First-principles data

| compound | symmetry | case | functional | remark | result | experiment |
|---|---|---|---|---|---|---|
| Ag2PbBr4 | Cmmm | - | r2SCAN | - | static dielectric constant 17.4 | - |
| Cs<sub>2</sub>MgI<sub>4</sub> | I4/mmm | - | r2SCAN+rVV10 | - | volume 45.0 Å³ per atom | - |
| TaTe4I | P-1 | - | r2SCAN+D4 | - | formation energy -0.32 eV per atom | - |
| NbI<sub>2</sub>Cl<sub>3</sub> | Pmmn | - | r2SCAN+rVV10, an upper bound | - | depth of the polar well 0.0 meV per atom; barrier to reversing the polarisation 0.0 meV per atom | - |
| Rb2GeBr2Cl2 | Fmm2 | - | r2SCAN+rVV10 | - | density 3.40 g/cm³; energy above competing phases 10 meV/atom; cohesive energy 3.20 eV/atom | - |
| ZrGa | I4<sub>1</sub>/amd | - | r2SCAN | - | root-mean-square Fermi velocity 4.07 10⁵ m/s | - |
| hexagonal niobium diboride | - | - | PBEsol | - | phonon-limited resistivity at 300 K 8.6 μΩ cm | resistivity = 12 μΩ cm (298 K, probably sintered sample) |
| RbTaWN4 | Pc | - | r2SCAN, static, by perturbation theory | - | powder's static d 7.69 pm/V; static d for like polarisations in the best direction 12.41 pm/V | - |
| PdH (palladium hydride) | P6<sub>3</sub>/mmc | - | r2SCAN | - | volume 8.6 Å³ per atom | PdH (Fm-3m): volume = 8.52 Å³/atom (diffraction) |
| Ra<sub>2</sub>SrBr<sub>6</sub> | I4/mmm | - | TASK | - | calculated excess of the least direct gap over the band gap in TASK 0.00 eV | - |
| ZrGeTe | P4/nmm | - | r2SCAN+rVV10 | - | formation energy -0.92 eV per atom | - |
| LiBaVO4 | I-4 | - | r2SCAN, of the electrons alone, at long wavelengths | - | refractive index 1.790; birefringence 0.036 | - |
| GdReH4 | Cmcm | - | r2SCAN | - | formation energy -0.30 eV per atom | - |
| RaBa | P-6m2 | - | r2SCAN | - | volume 69.6 Å³ per atom | - |
| K<sub>3</sub>Ta<sub>3</sub>V<sub>2</sub>O<sub>14</sub> | P31m | - | r2SCAN, an upper bound | - | depth of the polar well 47.6 meV per atom; barrier to reversing the polarisation 47.6 meV per atom | - |
| Sc<sub>4</sub>CS<sub>3</sub> | Cmmm | - | r2SCAN | - | formation energy -1.86 eV per atom | - |
| Tl4BaS3 | I4/mcm | - | r2SCAN | - | density-of-states mass of the electrons 0.45 mₑ; electron mass in the lightest direction 0.18 mₑ; electron mass in the heaviest direction 0.36 mₑ; electrons' distance to the next band at their edge 0.84 eV; density-of-states mass of the holes 0.32 mₑ; hole mass in the lightest direction 0.18 mₑ | - |
| AgSn<sub>2</sub>SbTe<sub>4</sub> | Cmmm | - | r2SCAN+rVV10, for the best-conducting or the mean polarisation | - | photon energy at which transitions between bands give an ε2 of 1 for the best-conducting or the mean polarisation 0.54 eV | - |
| LaAcAl2O6 | P4/mmm | - | HSE06 | - | calculated band gap with spin-orbit coupling 5.04 eV | - |
| KSbP2Se6 | P21 | - | r2SCAN+rVV10 | - | magnetic moment 0.00 μB per atom | - |
| NbS<sub>3</sub> (niobium trisulfide) | P2<sub>1</sub>/m | - | r2SCAN | - | width of the hyperbolic range of photon energy 1.36 eV; chroma C* 13; lightness L* 68; redness a* -1; yellowness b* 13; least plasma energy over polarisations 1.64 eV | - |
| NaTlCr<sub>2</sub>O<sub>8</sub> | I-4 | - | r2SCAN | - | hole mass in the heaviest direction 4.21 mₑ; density-of-states mass of the holes 7.56 mₑ; holes' distance to the next band at their edge 0.37 eV; holes' least distance to the next band, among the states near their edge 0.05 eV | - |
| AgAlTe<sub>2</sub> (silver aluminum telluride) | I-42d | - | DD-r2SCANH with spin-orbit coupling | - | calculated band gap 2.19 eV | band gap = 2.3 eV |
| YbCu<sub>4</sub>In | F-43m | - | r2SCAN | - | volume 15.3 Å³ per atom | volume = 15.28 Å³/atom (diffraction) |
| LiInGeS4 | I-4 | - | r2SCAN+rVV10 | - | formation energy -0.81 eV per atom | - |
| chalcopyrite CuGaS2 | I-42d | temperature: 300 | r2SCAN | - | lattice thermal conductivity in its best direction at 300 K by the Boltzmann equation in r2SCAN 12.01 W/(m K); mean lattice thermal conductivity with one isotope of each element at 300 K by the Boltzmann equation in r2SCAN 11.10 W/(m K); share of the heat-carrying phonons' scattering that is by four-phonon collisions at 300 K by the Boltzmann equation in r2SCAN 13 %; free path beyond which half of the heat is carried at 300 K by the Boltzmann equation in r2SCAN 215.7 nm | - |
| La<sub>2</sub>Lu<sub>4</sub>Pd<sub>2</sub>Ag<sub>3</sub> | I4/mmm | - | r2SCAN | - | formation energy -0.48 eV per atom | - |
| CsUO<sub>3</sub>Cl | P2<sub>1</sub>/m | - | r2SCAN | - | magnetic moment 0.00 μB per atom | - |
| PdAg | P4/nmm | - | PBEsol | - | phonon-limited resistivity at 300 K along the best direction 3.77 μΩ cm; ratio of the highest to the lowest resistivity by direction 1.12; phonon-limited resistivity at 77 K by Ziman's formula 0.66 μΩ cm; rise of the phonon-limited resistivity with temperature at 300 K 0.356 % per K; Drude lifetime of the electrons at 300 K 32.9 fs; plasma energy in PBEsol 6.17 eV | - |
| Sb<sub>2</sub>O<sub>3</sub> (antimony trioxide) | P4<sub>2</sub>/nmc | - | r2SCAN+rVV10 | without LO-TO splitting | highest zone-center phonon 734 cm⁻¹ | Sb2O3 (Pccn): highest zone-centre phonon = 683.3 cm⁻¹ (powder, Raman) |
| LaNb6S8 | P-3 | - | r2SCAN+rVV10 | - | magnetic moment 0.00 μB per atom | - |
| Pb<sub>3</sub>O<sub>2</sub>(TeO<sub>3</sub>) | Cmc2<sub>1</sub> | - | r2SCAN | - | magnetic moment 0.00 μB per atom | - |